DFT results

## trigonal ordered Cd0.5Hg0.5Se [P3m1], ε_biax = +0.5% in the (0001) plane
DFT-r2SCAN results
a: 4.385 angstrom
unit cell dimension c: 7.084 angstrom
volumetric mass density: 6.630 g/cm^3
mean nearest-neighbour (NN) spacing: 2.672 angstrom
shortest Se nearest-neighbour distance: 2.665 angstrom
longest Se–X distance (X = first-shell neighbor): 2.690 angstrom

## rhombohedral ordered Si3.5Ge0.5C3 [R3m]
rev-vdW-DF2 results
a: 3.069 angstrom
unit cell dimension c: 62.88 angstrom
volumetric mass density: 3.315 g/cm^3
mean nearest-neighbour (NN) spacing: 1.929 angstrom
shortest Si nearest-neighbour distance: 1.883 angstrom
longest Si–X distance (X = first-shell neighbor): 1.901 angstrom

## InGaO3 [P63/mmc], +1.6% biaxial strain in the (0001) plane
DFT-PBE results
a: 3.423 angstrom
unit cell dimension c: 12.03 angstrom
volumetric mass density: 6.324 g/cm^3
mean nearest-neighbour (NN) spacing: 2.025 angstrom
shortest O nearest-neighbour distance: 1.973 angstrom
longest O–X distance (X = first-shell neighbor): 2.231 angstrom
expt.: unstrained InGaO3 (P63/mmc): a = 3.31, c = 12.039 Å (diffraction)

## tetragonal Fe1 La1 Si1 [P4/nmm], at 5 GPa
DFT-PBEsol results
a: 3.999 angstrom
unit cell dimension c: 6.735 angstrom
volumetric mass density: 6.871 g/cm^3
mean nearest-neighbour (NN) spacing: 2.507 angstrom
shortest Si nearest-neighbour distance: 2.283 angstrom
longest Si–X distance (X = first-shell neighbor): 2.283 angstrom
expt.: Fe1 La1 Si1 (PbFCl type, P4/nmm) at ambient pressure: a = 4.062, c = 7.179 Å

## tetragonal In1 Na3 [I4/mmm], at 6 GPa
DFT-PBEsol results
a: 4.457 angstrom
unit cell dimension c: 9.083 angstrom
volumetric mass density: 3.383 g/cm^3
mean nearest-neighbour (NN) spacing: 3.151 angstrom
shortest Na nearest-neighbour distance: 3.151 angstrom
longest Na–X distance (X = first-shell neighbor): 3.181 angstrom

## orthorhombic Ag1 Al8 Cu1 Ni2 Pt4 [Imm2], ε_biax = +3% in the (001) plane
DFT-PBE results
a: 6.238 angstrom
b lattice parameter: 6.325 angstrom
unit cell dimension c: 11.67 angstrom
volumetric mass density: 9.271 g/cm^3
mean nearest-neighbour (NN) spacing: 2.598 angstrom
shortest Al nearest-neighbour distance: 2.564 angstrom

## hexagonal Bi1 Pd2 Sb1 [P-6m2]
DFT-PBE results
a: 4.223 angstrom
unit cell dimension c: 5.750 angstrom
volumetric mass density: 10.16 g/cm^3
mean nearest-neighbour (NN) spacing: 2.812 angstrom

## SnTiTe4 [P-3m1]
rev-vdW-DF2 results
a: 3.969 angstrom
unit cell dimension c: 12.97 angstrom
volumetric mass density: 6.355 g/cm^3
mean nearest-neighbour (NN) spacing: 2.877 angstrom
shortest Te nearest-neighbour distance: 2.808 angstrom
longest Te–X distance (X = first-shell neighbor): 2.946 angstrom